DFT results

Compound, Space group, Case, Functional, Remark, Result, lab value
Ag2As2BaCa, #164, "ε_[11-20] = +0.75%, uniaxial", DFT-r2SCAN, -, theoretical minimum direct band gap 0.216 eV, -
Cd3PbS4, #6, "+2.25% biaxial strain in (001), no Poisson relaxation", DFT-HSE06, -, theoretical minimum direct band gap 2.541 eV; directionally averaged hole effective mass (harmonic mean) 0.817 m₀; total energy per atom referenced to zero strain 8.444 meV per atom; direction-averaged in-plane stress σ_ip (positive for tension) 2.338 GPa, -
GeO5PbTi, #15, -, DFT-PBEsol, -, theoretical minimum direct band gap 1.870 eV, -
Pb3Sc2O6, I4/mmm, -, DFT-HSE06, -, theoretical minimum direct band gap 2.209 eV, -
InS, #58, [010]–[001] shear strain: +3%, DFT-PBEsol, -, theoretical minimum direct band gap 1.474 eV, "unstrained InS (orthorhombic, Pnnm): smallest direct gap 2.58 eV (single crystal, 10 K, optical absorption)"
C14H16N2S6, #2, pressure: 4 GPa, TM, -, theoretical minimum direct band gap 1.329 eV, -
O3PdTe, #11, -1% (001) biaxial strain, GW (G0W0 from r2SCAN), -, theoretical minimum direct band gap 1.975 eV; median optical transition energy 6.607 eV, -
Au2GeHgS4, #121, using the Ag2HgGeS4 cell parameters, DFT-HSE06, -, theoretical minimum direct band gap 0.267 eV, -
O4ScY, #8, +1% (001) biaxial strain, DFT-HSE06, -, theoretical minimum direct band gap 5.575 eV; directionally averaged hole effective mass (harmonic mean) 1.756 m₀; total energy per atom referenced to zero strain 1.742 meV per atom; direction-averaged in-plane stress σ_ip (positive for tension) 2.667 GPa, -
Sc5Ga3N8, C222, -, DD-RSH-CAM, -, theoretical minimum direct band gap 2.352 eV; median optical transition energy 6.917 eV, -
Cd5PbSe4Te2, #156, -, DFT-HSE06, -, theoretical minimum direct band gap 1.104 eV, -
C14H6Mn2O6, #2, pressure: 3 GPa, DD-r2SCANH, -, theoretical minimum direct band gap 5.322 eV, -
CaZnCdWO6, R3, -, B3PW91, -, theoretical minimum direct band gap 4.828 eV; median optical transition energy 9.400 eV, -
C6H10INO2, #2, -, M06-SX, -, theoretical minimum direct band gap 5.498 eV, -
oxammite (C2H10N2O5), -, -, HSE06+D3, -, theoretical minimum direct band gap 5.128 eV, -
C8H10N2, #14, pressure: 2 GPa, HSE06+D3(BJ), -, theoretical minimum direct band gap 7.459 eV; directionally averaged hole effective mass (harmonic mean) 1.422 m₀, -
La3Lu2O9Y, #156, -3% (10-10) biaxial strain, DFT-HSE06, -, theoretical minimum direct band gap 5.224 eV, -
AsO4Yb, #141, "ε_[001] = +1.5%, uniaxial", DFT-PBEsol, 4f levels left out, theoretical minimum direct band gap 3.593 eV, -
Sr5Bi2OS, P4/mmm, -, DFT (LDA), doubtful: the result may owe much to the strain of another method's geometry, theoretical minimum direct band gap 0.660 eV, -
Ag2Cl6NaSc, #146, pressure: 3 GPa, DD-r2SCANH, -, theoretical minimum direct band gap 5.716 eV, -
C16H4F6P2O2, #2, -, mTASK, -, theoretical minimum direct band gap 1.920 eV, -
Pt2S2Se4Ti, #156, -, r2SCAN+D3(BJ), doubtful: the gap is so narrow that the bands may be crossed or inverted, theoretical minimum direct band gap 0.175 eV, -
BaBiBrCa, #166, "ε_[1-100] = -4.5%, uniaxial", TPSSh, -, theoretical minimum direct band gap 2.368 eV, -
AlB2BiO6, #5, [100]–[010] shear strain: +1.12%, PBE0@PBE, -, theoretical minimum direct band gap 6.694 eV, -